formula; symmetry; system; theory; result; expt.
Al2AsBi; #156; -; PBE; "density 4.996 g/cm³; mean distance to the nearest neighbour 2.568 Å; lattice constant a 4.282 Å; lattice constant c 7.074 Å; mean distance from the Bi site to its 4 nearest neighbours 2.716 Å"; -
ScZnSi; #187; -; PBE; "density 4.628 g/cm³; mean distance to the nearest neighbour 2.581 Å; lattice constant a 4.179 Å; lattice constant c 3.284 Å; mean distance from the Zn site to its 3 nearest neighbours 2.413 Å"; -
HgFeAl4Se8; #216; +0.75% biaxial strain in the (001) plane; PBEsol; "density 5.405 g/cm³; mean distance to the nearest neighbour 2.506 Å; shortest distance from Hg to its first shell of neighbours 2.577 Å; longest distance from Hg to its first shell of neighbours 2.577 Å; strain normal to the (001) plane -0.973 %"; -
LiAg2Bi; #225; -; PBEsol; "density 9.102 g/cm³; mean distance to the nearest neighbour 2.946 Å; lattice constant a 6.804 Å; mean distance from the Bi site to its 8 nearest neighbours 2.946 Å"; -
ScAl2N3; #164; -; PBE+D3(BJ); "density 3.552 g/cm³; mean distance to the nearest neighbour 1.988 Å; lattice constant a 3.479 Å; lattice constant c 12.58 Å; mean distance from the Sc site to its 3 nearest neighbours 2.008 Å"; -
ordered Ba0.5Sr0.5In2Bi2; #164; -; PBE; "density 6.554 g/cm³; mean distance to the nearest neighbour 3.060 Å; lattice constant a 4.778 Å; lattice constant c 19.48 Å; mean distance from the Bi site to its 3 nearest neighbours 3.021 Å"; -
HfVS4; #65; -; PBEsol; "density 5.044 g/cm³; mean distance to the nearest neighbour 2.371 Å; lattice constant a 8.275 Å; lattice constant b 8.339 Å; lattice constant c 3.413 Å; mean distance from the S site to its 3 nearest neighbours 2.420 Å"; -
SnZrSSe3; #156; -; PBE+D3(BJ); "density 5.426 g/cm³; mean distance to the nearest neighbour 2.661 Å; lattice constant a 3.759 Å; lattice constant c 11.98 Å; mean distance from the Zr site to its 6 nearest neighbours 2.638 Å"; -
WSTe; #186; P3m1 order with 40% unlike pairs; PBE+D3(BJ); "density 9.317 g/cm³; mean distance to the nearest neighbour 2.523 Å"; -
RuNiSi; #216; -; LDA; "density 7.868 g/cm³; mean distance to the nearest neighbour 2.344 Å; lattice constant a 5.413 Å; mean distance from the Ru site to its 4 nearest neighbours 2.344 Å"; -
TiVCu3Cd3; #99; -; PBEsol; "density 8.384 g/cm³; mean distance to the nearest neighbour 2.596 Å; lattice constant a 4.306 Å; lattice constant c 6.693 Å; mean distance from the Cd site to its 13 nearest neighbours 2.937 Å"; -
TiSi2O6; #21; C222 order with 33% unlike pairs; PBE; "density 2.310 g/cm³; mean distance to the nearest neighbour 1.676 Å; lattice constant a 5.303 Å; lattice constant b 9.155 Å; lattice constant c 11.85 Å"; -
CGeSi14; P-42m; -; PBEsol; "density 2.657 g/cm³; mean distance to the nearest neighbour 2.221 Å; lattice constant a 5.312 Å; lattice constant c 10.58 Å; mean distance from the C site to its 4 nearest neighbours 1.988 Å"; -
TiZrO4; P21; -; PBE; "density 5.126 g/cm³; mean distance to the nearest neighbour 1.989 Å; lattice constant a 5.028 Å; lattice constant b 5.087 Å; lattice constant c 5.215 Å; β of the conventional cell 99.41 °"; TiZrO4 (orthorhombic, Pbcn): density = 5.15 g/cm³ (theoretical density from unit cell)
TiVO4; #109; -; PBE; "density 4.341 g/cm³; mean distance to the nearest neighbour 1.846 Å"; -
TiVMnNi; P4mm; -; PBEsol; "density 7.230 g/cm³; mean distance to the nearest neighbour 2.486 Å; lattice constant a 2.918 Å; lattice constant c 5.728 Å; mean distance from the Ni site to its 14 nearest neighbours 2.692 Å"; -
cubic SrSnO3; Pm-3m; -2% uniaxial strain along [001]; PBE; "density 6.144 g/cm³; mean distance to the nearest neighbour 2.209 Å; shortest distance from Sn to its first shell of neighbours 2.015 Å; longest distance from Sn to its first shell of neighbours 2.065 Å; mean transverse strain 0.446 %"; unstrained SrSnO3 (perovskite, Pnma): density = 6.434 g/cm³ (from unit-cell volume)
FeBrCl; #129; -; PBE; "density 4.257 g/cm³; mean distance to the nearest neighbour 2.775 Å; lattice constant a 4.558 Å; lattice constant c 6.427 Å; mean distance from the Fe site to its 8 nearest neighbours 2.789 Å"; -
Hf2Si4C3Ge3; #156; -; rev-vdW-DF2; "density 6.165 g/cm³; mean distance to the nearest neighbour 2.110 Å; lattice constant a 3.352 Å; lattice constant c 20.02 Å; mean distance from the Hf site to its first shell of neighbours 2.083 Å"; -
ordered LiInSe0.5S1.5; #5; -; r2SCAN; "density 3.674 g/cm³; mean distance to the nearest neighbour 2.463 Å; lattice constant a 12.72 Å; lattice constant b 5.746 Å; lattice constant c 5.808 Å; β of the conventional cell 116.9 °"; -
Ga3Te2S; #156; P3m1 order with 33% unlike pairs; r2SCAN; "density 6.052 g/cm³; mean distance to the nearest neighbour 2.788 Å"; -
Ga3AlN4; Cm; -; PBEsol; "density 5.445 g/cm³; mean distance to the nearest neighbour 1.919 Å"; -
InGaPBi; #156; -; PBE; "density 5.954 g/cm³; mean distance to the nearest neighbour 2.625 Å; lattice constant a 4.301 Å; lattice constant c 7.389 Å; mean distance from the Bi site to its 4 nearest neighbours 2.849 Å"; -
AlBP2; Cm; -; PBEsol; "density 2.413 g/cm³; mean distance to the nearest neighbour 2.005 Å; lattice constant a 14.03 Å; lattice constant b 3.310 Å; lattice constant c 6.117 Å; β of the conventional cell 104.9 °"; -
Al7N4P3; #160; -; PBEsol; "density 2.833 g/cm³; mean distance to the nearest neighbour 2.029 Å; lattice constant a 3.374 Å; lattice constant c 60.26 Å; mean distance from the Al site to its first shell of neighbours 2.081 Å"; -
Sc2YAlO6; #146; -; PBE; "density 4.258 g/cm³; mean distance to the nearest neighbour 2.016 Å; lattice constant a 5.342 Å; lattice constant c 14.29 Å; mean distance from the Y site to its 6 nearest neighbours 2.290 Å"; -
LaYV2O6; #164; -; PBEsol; "density 5.454 g/cm³; mean distance to the nearest neighbour 2.031 Å; lattice constant a 3.515 Å; lattice constant c 12.11 Å; mean distance from the V site to its 2 nearest neighbours 1.943 Å"; -
ordered CuZnAs0.25P0.75; #215; +1.5% biaxial strain in the (001) plane; PBE; "density 5.922 g/cm³; mean distance to the nearest neighbour 2.468 Å; shortest distance from Cu to its first shell of neighbours 2.441 Å; longest distance from Cu to its first shell of neighbours 3.012 Å; strain normal to the (001) plane -2.043 %"; -
RuO2; #136; -; PBE; "density 6.918 g/cm³; mean distance to the nearest neighbour 1.956 Å; lattice constant a 4.524 Å; lattice constant c 3.122 Å; mean distance from the Ru site to its 6 nearest neighbours 1.982 Å"; density = 7 g/cm³, a = 4.51, c = 3.11 Å (tetragonal)
Pd3Pb2Se2; #166; -; r2SCAN; "density 9.695 g/cm³; mean distance to the nearest neighbour 2.616 Å; lattice constant a 6.014 Å; lattice constant c 14.63 Å; mean distance from the Pd site to its 2 nearest neighbours 2.463 Å"; "a = 5.893, c = 14.621 Å (diffraction); Pd3Pb2Se2 (phase not stated): density = 10.1 g/cm³ (X-ray density)"
γ-Li3PO4; -; -; r2SCAN; "density 2.478 g/cm³; mean distance to the nearest neighbour 1.682 Å; lattice constant a 10.41 Å; lattice constant b 6.090 Å; lattice constant c 4.897 Å; mean distance from the P site to its 4 nearest neighbours 1.542 Å"; density = 2.45 g/cm³ (orthorhombic (S1_2)), a = 10.461, b = 6.111, c = 4.921 Å (diffraction, on the paper's own axes)
Ge2SiC; R3m; at 12 GPa; PBE; "density 5.402 g/cm³; mean distance to the nearest neighbour 2.032 Å; shortest distance from C to its first shell of neighbours 1.808 Å; longest distance from C to its first shell of neighbours 2.053 Å; change in volume -12.74 %"; -